Simulation summary

## Sr2ZrFeO6 [Fm-3m]
r²SCAN results
ΔEf: -2.9 eV/atom

## Ga4AlPSb4 [Cm]
PBE results
ΔEf: -0.2 eV/atom

## V2HfSi [Fm-3m]
PET-OMat-S (machine-learned potential) results
ΔEf: -0.1 eV/atom

## MgZn5O6 [Cm]
r²SCAN results
remark: doubtful: it includes the strain energy of another functional's geometry
ΔEf: -1.9 eV/atom

## Hf3Ta2 [P3m1]
MACE-MPA-0 (machine-learned potential) results
ΔEf: 0.2 eV/atom

## W4Ta3 [C2/m]
MACE-MPA-0 (machine-learned potential) results
ΔEf: -0.1 eV/atom

## VNbO4 [Cmmm]
PBEsol results
ΔEf: -2.6 eV/atom

## BiSbSe2Te [R3m]
PBE+D3(BJ) results
ΔEf: -0.3 eV/atom

## MgCdSe2 [R3m]
vdW-DF-C09 results
ΔEf: -0.9 eV/atom

## Mo2Ru2NiSi4 [P3m1]
MACE-MPA-0 (machine-learned potential) results
remark: doubtful: it relaxed to a cell whose proportions differ from the given one's by over 8%
ΔEf: 0.0 eV/atom

## Au2Ni3Sb2 [Cm]
r²SCAN results
remark: doubtful: it includes the strain energy of another functional's geometry
ΔEf: -0.1 eV/atom

## HfZrTi2O8 [Pmm2]
PBEsol results
ΔEf: -3.3 eV/atom

## LaGdW2N6 [Amm2]
PBE+U results
ΔEf: -1.2 eV/atom

## Bi8Se9 [R-3m]
rev-vdW-DF2 results
ΔEf: -0.3 eV/atom
expt.: formation enthalpy -500 kJ/mol (powder, 298 K, EMF of concentration cells)

## Sb4STe5 [Pm]
PBEsol+D3 results
ΔEf: -0.2 eV/atom

## TaNbC2 [P-6]
revPBE results
ΔEf: -0.2 eV/atom